Computed values

Calculations on the (11-20) surface of Ga5As2Sb3 (R3m) (6.3 Å film) with PBEsol (remark: doubtful: the gap is so narrow that the bands may be crossed or inverted) yield a calculated E$_{g}$ (direct) of 0.308 eV.

In experiments on K3Sb (cubic, Fm-3m), the band gap is 1.4 eV (p-type). Calculations on a (110)-oriented surface of cubic K$_{3}$Sb (No. 225) (d$_{slab}$ = 11.9 Å) with HSE06@PBE yield a calculated E$_{g}$ (direct) of 0.866 eV.

In experiments on Cd0.5Zn0.5Se (alloy, F-43m), the band gap is 2.1 eV (experimental value quoted from Adachi's 2009 compilation). Calculations on ordered Cd$_{0.5}$Zn$_{0.5}$Se (No. 160) with HSE06@PBE yield a calculated E$_{g}$ (direct) of 1.604 eV.

With LDA, we obtain for a (010)-oriented surface of Ge$_{5}$Si (No. 44) (6.0 Å slab, dangling bonds saturated with H) a calculated E$_{g}$ (direct) of 1.408 eV.

In experiments on bulk AlAs (zincblende, F-43m), the smallest direct gap is 3.14 eV (300 K, transmission). With PBE0@PBE, we obtain for a (11$\bar{2}$0)-oriented surface of wurtzite AlAs (d$_{slab}$ = 12.0 Å) a calculated E$_{g}$ (direct) of 2.920 eV.

With HSE06@PBE, we obtain for Hf$_{2}$S$_{6}$Zr (No. 12) a calculated E$_{g}$ (direct) of 1.854 eV.

With PBE+D3(BJ), we obtain for the (010) surface of MgCdZn2O4 (Cm) (8.3 Å film) a calculated E$_{g}$ (direct) of 1.383 eV.

Experiment gives bulk SZn (6H, P63mc) a band gap of 3.84 eV. Calculations on a (10$\bar{1}$0)-oriented surface of 6H-SZn (No. 186) (d$_{slab}$ = 11.1 Å) with PBE0@PBE yield a calculated E$_{g}$ (direct) of 2.754 eV.

Measurements on bulk CdP4 (P21/c) find a band gap of 0.91 eV. Calculations on a (010)-oriented surface of CdP$_{4}$ (No. 14) (d$_{slab}$ = 7.7 Å) with HSE06 (remark: doubtful: the cells may differ in a second way, such as a distortion that only some of them made, so their differences needn't come from the stated change) yield a calculated E$_{g}$ (direct) of 1.120 eV.

Calculations on the (10-10) surface of Mg2SnZn3S3Se3 (P31m) (18.1 Å film) with PBE yield a calculated E$_{g}$ (direct) of 1.337 eV.

With LDA, we obtain for a two-dimensional crystal of ordered Sn$_{0.5}$Ge$_{0.5}$S (No. 26) (1 ML) a calculated E$_{g}$ (direct) of 1.462 eV.

Calculations on the (100) surface of CsCNS (Pnma) (4.0 Å film) with r²SCAN yield a calculated E$_{g}$ (direct) of 4.951 eV.

Calculations on 1T-HfS2 (P-3m1) with PBE0@PBE yield a calculated E$_{g}$ (direct) of 3.458 eV.

Experiment gives OZn (F-43m) a band gap of 3.27 eV (zinc blende). Calculations on OZn (No. 216) with TPSS yield a calculated E$_{g}$ (direct) of 0.680 eV.

With PBE+D3, we obtain for ordered GaSe$_{0.5}$S$_{0.5}$ (No. 186) a calculated E$_{g}$ (direct) of 1.304 eV.

Calculations on O3-CoNaO$_{2}$ (No. 166) with PBE+U yield a calculated E$_{g}$ (direct) of 2.373 eV.

Measurements on bulk GaO4P (P3121) find a band gap of 7.1 eV. Calculations on a (100)-oriented surface of GaO$_{4}$P (No. 82) (d$_{slab}$ = 9.9 Å) with HSE06@PBE yield a calculated E$_{g}$ (direct) of 5.145 eV.

Calculations on a (010)-oriented surface of O$_{2}$SnSr (No. 11) (d$_{slab}$ = 4.4 Å) with GLLB-SC yield a calculated E$_{g}$ (direct) of 4.601 eV.

Calculations on a (110) thin film of InP (~8 Å thick) with HSE03 yield a calculated E$_{g}$ (direct) of 1.867 eV.

With LDA+U, we obtain for a (110)-oriented surface of MgO$_{6}$V$_{2}$ (No. 12) (d$_{slab}$ = 6.5 Å) a calculated E$_{g}$ (direct) of 2.733 eV.

With revPBE, we obtain for a (11$\bar{2}$0)-oriented surface of C$_{4}$GeSi$_{3}$Sn$_{2}$ (No. 156) (d$_{slab}$ = 6.9 Å) (remark: doubtful: the gap is so narrow that the bands may be crossed or inverted) a calculated E$_{g}$ (direct) of 0.051 eV.

Measurements on GeSe (Pnma) find a smallest direct gap of 1.52 eV (nanostructure, 4 layers, diffuse reflectance). With r²SCAN, we obtain for a two-dimensional crystal of alpha-GeSe (4 layers thick) a calculated E$_{g}$ (direct) of 1.100 eV.

With PBEsol+D3, we obtain for the (11-20) surface of Na3Cl2Br (P-6m2) (4.0 Å film) a calculated E$_{g}$ (direct) of 5.138 eV.

Calculations on a (10$\bar{1}$0) thin film of CdSe (~15 Å thick) with HSE06 yield a calculated E$_{g}$ (direct) of 1.963 eV.